DFT results

According to r2SCAN, the (100) face of tetragonal MgIrGe [P4/nmm, No. 129] (film thickness 8.2 Å) has a N(E) within ~0.2 eV of E_F of 0.387 states/eV per atom.
At the optPBE-vdW level, monoclinic Co2Ag2Cu3 [C2/m, No. 12] shows a N(E) within ~0.2 eV of E_F of 0.822 states/eV per atom, a spin polarisation in the vicinity of the Fermi level of -63.48 % and a maximum local spin moment of 1.578 μB.
According to PBEsol, a (110) film of VFe2Pt3 (about 8 Å thick ({110} on the underlying tetragonal axes), with Co for the outermost Fe) (remark: doubtful) has a N(E) within ~0.2 eV of E_F of 1.113 states/eV per atom, a spin polarisation in the vicinity of the Fermi level of -27.91 % and a maximum local spin moment of 2.917 μB.
According to rMS-RPBEl, Sc3Rh2In3 [P-62m] has a N(E) within ~0.2 eV of E_F of 0.648 states/eV per atom.
According to PBEsol, the (100) face of tetragonal HfMn2P2 [I4/mmm, No. 139] (film thickness 7.6 Å) has a N(E) within ~0.2 eV of E_F of 0.903 states/eV per atom, a spin polarisation in the vicinity of the Fermi level of -26.03 % and a maximum local spin moment of 1.830 μB.
According to MS-B86bl, a slab cut parallel to the (0001) plane of Ru4Co (roughly 11 Å in thickness, a {111} face of the cubic parent, outermost ruthenium substituted with iron) has a N(E) within ~0.2 eV of E_F of 1.419 states/eV per atom, a spin polarisation in the vicinity of the Fermi level of -22.63 % and a maximum local spin moment of 2.897 μB.
According to SG4, the (10-10) face of trigonal Sc3Pd2Ni [P-3m1, No. 164] (film thickness 7.9 Å) has a N(E) within ~0.2 eV of E_F of 0.890 states/eV per atom.
According to r2SCAN, a slab cut parallel to the (001) plane of LaPd4Sn6 (ca. 10 Å thick, in the ordered crystal's own setting) (remark: doubtful) has a N(E) within ~0.2 eV of E_F of 0.358 states/eV per atom.
According to optPBE-vdW, a 2D slab of monoclinic 1T'-WTe2 (4L) has a N(E) within ~0.2 eV of E_F of 0.190 states/eV per atom.
According to HSE06, the (110) face of tetragonal IrAu8 [I4/mmm, No. 139] (film thickness 6.1 Å) has a N(E) within ~0.2 eV of E_F of 0.373 states/eV per atom.
According to PBEsol, the (110) face of tetragonal IrNiCu2 [P4mm, No. 99] (film thickness 3.7 Å) has a N(E) within ~0.2 eV of E_F of 1.162 states/eV per atom, a spin polarisation in the vicinity of the Fermi level of -17.76 % and a maximum local spin moment of 0.758 μB.
At the r2SCAN level, the (110) face of cubic TaMn2Ge [Fm-3m, No. 225] (film thickness 10.4 Å) shows a N(E) within ~0.2 eV of E_F of 0.481 states/eV per atom, a spin polarisation in the vicinity of the Fermi level of -7.35 % and a maximum local spin moment of 3.675 μB.
At the rev-vdW-DF2 level, a slab cut parallel to the (110) plane of Cr4Al (roughly 9 Å in thickness, corresponding to a {310} face of the cubic parent) shows a N(E) within ~0.2 eV of E_F of 0.752 states/eV per atom.
At the HSE06 level, the (10-11) surface of Y2Hf2Ir3 [R-3m] (7.8 Å film) shows a N(E) within ~0.2 eV of E_F of 0.609 states/eV per atom.
According to MGGAC, the (100) surface of TiPtAuCu [I-4m2] (5.8 Å film) has a N(E) within ~0.2 eV of E_F of 0.933 states/eV per atom.
At the PBEsol level, the (11-20) surface of MnFe3Ni [R3m] (6.1 Å film) (remark: doubtful) shows a N(E) within ~0.2 eV of E_F of 1.258 states/eV per atom, a spin polarisation in the vicinity of the Fermi level of -22.26 % and a maximum local spin moment of 3.268 μB.
At the r2SCAN+D3(BJ)+SOC level, the (11-20) face of rhombohedral SrMg2Zn2In2 [R-3m, No. 166] (film thickness 4.6 Å) (remark: doubtful) shows a N(E) within ~0.2 eV of E_F of 0.578 states/eV per atom.
At the PBEsol+SOC level, the (111) face of cubic PuGe3 [Pm-3m, No. 221] (film thickness 4.8 Å) (remark: not the ground state; doubtful) shows a N(E) within ~0.2 eV of E_F of 1.846 states/eV per atom.
At the r2SCAN level, the (010) face of monoclinic TiCu3O4 [Cm, No. 8] (film thickness 7.3 Å) shows a N(E) within ~0.2 eV of E_F of 0.467 states/eV per atom.
At the r2SCAN level, CoAu5 [P4/mmm] shows a N(E) within ~0.2 eV of E_F of 0.372 states/eV per atom, a spin polarisation in the vicinity of the Fermi level of -20.12 % and a maximum local spin moment of 2.176 μB.
At the PBEsol+SOC level, the (110) face of cubic ZrAu2Ga [Fm-3m, No. 225] (film thickness 7.0 Å) (remark: doubtful) shows a N(E) within ~0.2 eV of E_F of 0.687 states/eV per atom.
At the r2SCAN level, η-Mn3N2 (remark: not the ground state) shows a N(E) within ~0.2 eV of E_F of 0.390 states/eV per atom, a spin polarisation in the vicinity of the Fermi level of 13.62 % and a maximum local spin moment of 3.364 μB. In the lab, Mn3N2 (I4/mmm) shows an ordered moment of 3.4 μB (for Mn, 11 K, neutron powder diffraction).
According to r2SCAN, the (100) face of orthorhombic Ag3In [Pmmn, No. 59] (film thickness 9.4 Å) has a N(E) within ~0.2 eV of E_F of 0.355 states/eV per atom.
At the r2SCAN level, In5N2PAs2 [R3m] shows a N(E) within ~0.2 eV of E_F of 0.077 states/eV per atom.
At the optB86b-vdW level, the (110) surface of full-Heusler HfNi2Sn [Fm-3m] (11.0 Å film) shows a N(E) within ~0.2 eV of E_F of 0.726 states/eV per atom.
At the PBEsol level, the (100) face of tetragonal TiNiGe2 [P4/nmm, No. 129] (film thickness 11.0 Å) shows a N(E) within ~0.2 eV of E_F of 0.801 states/eV per atom.
According to PBEsol, Sc3VRu4 [P4/mmm] has a N(E) within ~0.2 eV of E_F of 0.510 states/eV per atom, an isotropic shear modulus μ (Hill approximation) of 79.00 GPa, a Young's modulus (Voigt–Reuss–Hill average) of 206.7 GPa, a stiffness matrix element C11 of 338.5 GPa, a stiffness matrix element C12 of 104.2 GPa and a stiffness matrix element C13 of 108.2 GPa.
According to HSE06, the (100) surface of Y3AsS2 [Immm] (3.9 Å film) has a N(E) within ~0.2 eV of E_F of 0.639 states/eV per atom.
At the TM level, the (0001) surface of MgIr2Sn2 [P-3m1] (10.8 Å film) shows a N(E) within ~0.2 eV of E_F of 0.466 states/eV per atom.
According to HSEsol, cubic TiTaNbRh [F-43m, No. 216] has a N(E) within ~0.2 eV of E_F of 0.813 states/eV per atom and a mean Fermi velocity ⟨v_F⟩ of 3.931 10⁵ m/s.
At the vdW-DF3-opt1 level, tetragonal HfVGe [P4/nmm, No. 129] shows a N(E) within ~0.2 eV of E_F of 0.421 states/eV per atom.
At the PBEsol level, hexagonal Y3Ni2AuIn3 [P-62m, No. 189] shows a N(E) within ~0.2 eV of E_F of 0.674 states/eV per atom.